| Formula | Space group | System | Theory | Result | lab value |
|---|---|---|---|---|---|
| HfMoN | P4/nmm | - | r²SCAN+rVV10 | bulk modulus B<sub>0</sub> 274 GPa | - |
| Sr<sub>2</sub>SiS<sub>4</sub> | #62 | - | r²SCAN+rVV10 | mass per unit volume 3.30 g/cm^3; energy relative to competing phases 42 meV per atom; cohesive energy E<sub>c</sub> 4.80 eV/atom | Sr2SiS4 (monoclinic, P21/m): density = 3.23 g/cm³ (X-ray density) |
| YCoB<sub>4</sub> | #55 | - | DFT-r2SCAN | bulk modulus B<sub>0</sub> 202 GPa | - |
| AlB2-type ZrB2 | P6/mmm | interstitial He | DFT-r2SCAN | binding energy (BE) of one additional He atom -5.40 eV; volume occupied by a single inserted He atom 5.9 Å3; change in total magnetic moment of the cell on adding one He atom 0.00 μB | - |
| ZrPtSi(210) surface | #62 | - | DFT-r2SCAN | WF 4.32 eV | - |
| Ti8C3N2 | R-3m | (01-15) surface | DFT-r2SCAN | surface energy per unit area 2.48 J/m^2 | - |
| tetragonal tungsten silicide(103) surface | #139 | - | DFT-PBEsol | WF 4.60 eV | WSi2 (I4/mmm): work function = 4.62 eV |
| TiTa2C2 | C2/c | (10-1) surface | DFT-r2SCAN | surface energy per unit area 2.09 J/m^2 | - |
| Cs<sub>6</sub>BaBr<sub>8</sub>(01-12) surface | #148 | - | r²SCAN+rVV10 | surface energy per unit area 0.23 J/m^2 | - |
| BaTaO<sub>3</sub>(100) surface | #221 | - | RPBE | E<sub>ad</sub> of H using RPBE -1.42 eV | - |
| CaTa2Ru3 | P-3m1 | - | DFT-r2SCAN | volume 16.4 Å^3/atom | - |
| Ni<sub>2</sub>Mo<sub>3</sub>O<sub>8</sub> | #186 | - | DFT-HSE06 | calculated energy gap 2.85 eV | band gap = 1.7 eV (polar hexagonal A2Mo3O8 (kamiokite type), single crystal, optical transmittance) |